Computed values

We ran PET-OMat-S (machine-learned potential) on TiCo in Pm-3m (pressure: 12 GPa) and found that its average volume per atom is 12.4 Å3/atom. We ran r²SCAN on zinc-blende CdSe in F-43m (+1% uniaxial strain along [110]) and found that its calculated smallest valence-to-conduction band gap at the same k-point is 1.107 eV. Experimentally, unstrained CdSe (sphalerite, F-43m) has a band gap of 1.7 eV (300 K, direct). When Mo3WS8 in Imm2 is calculated with r²SCAN, the calculated smallest valence-to-conduction band gap at the same k-point is 1.667 eV. We ran PET-OMAD-S (machine-learned potential) on Al3PAs2 in P3m1 (lattice fixed to that of Ga3PAs2) and found that its G_H is 37.25 GPa, its Hill-averaged Young's modulus is 96.07 GPa, its elastic stiffness coefficient c11 is 134.6 GPa, its elastic stiffness coefficient c12 is 52.21 GPa, its elastic stiffness coefficient c13 is 42.30 GPa and its elastic stiffness coefficient c33 is 142.0 GPa. When GaAlO3 in R3c (-0.75% biaxial strain in the (10-10) plane) is calculated with PET-OMAD-S (machine-learned potential), the average volume per atom is 9.0 Å3/atom. We ran PBE on a two-dimensional crystal of As4Se3S3 (uniaxial Δa/a_0 = +1%, with a the shortest lattice vector) (remark: doubtful) and found that its EA is 3.65 eV. We ran PBE on beta-quartz SiO2 (biaxially strained by -3% in the (0001) plane, cell otherwise fixed) and found that its ΔE vs. the undeformed cell is 20.85 meV atom⁻¹ and its ⟨σ_∥⟩ (tension positive) is -8.235 GPa. When CaPbZr2S6 in Pmm2 is calculated with r²SCAN (remark: doubtful: it relaxed to a cell whose proportions differ from the given one's by over 8%), the electron band mass is 0.45 m_0. We ran PBE on InAuO in Cmme (pressure: 6 GPa) and found that its DOS near E_F (about ±0.2 eV) is 0.100 states/eV per atom. We ran PBE+U on rhombohedral BiFeO3 in R3c (-1.5% biaxial strain in the (0001) plane) and found that its largest single-site spin moment (m_max) is 4.114 μB. As measured, BiFeO3 (R3c) has an ordered moment of 3.9 μB (for Fe, give or take 0.2, including the spin that spreads onto neighbouring oxygen, at 5 K, by inelastic neutron scattering, on a single crystal). We ran LAK on SrIn2TiO6 in R32 and found that its electron band mass is 1.28 m_0. We ran MS2 on Ba2AlTaO6 in P4/mmm (lattice fixed to that of Ba2FeTaO6) and found that its calculated smallest valence-to-conduction band gap at the same k-point is 1.685 eV. When AgNiSn2 in P-3m1 is calculated with PBE, the DOS near E_F (about ±0.2 eV) is 0.442 states/eV per atom and the average v_F is 7.545 10⁵ m/s. When βII-Li3VO4 (biaxially strained by -0.75% in the (001) plane) is calculated with r²SCANh, the calculated VBM–CBM gap is 5.32 eV. When unstrained Li3VO4 (Pmn21) is measured, the optical gap is 3.87 eV (single crystal, UV-visible transmission edge). We ran MACE-MPA-0 (machine-learned potential) on L10 PdZn in P4/mmm (ε = +2% along [100], all other strain components zero) (remark: without LO-TO splitting) and found that its highest optical phonon frequency at Γ is 165 1/cm. We ran LDA on GaVC2 in P3m1 (biaxially strained by +2.4% in the (0001) plane) and found that its calculated VBM–CBM gap is 0.00 eV.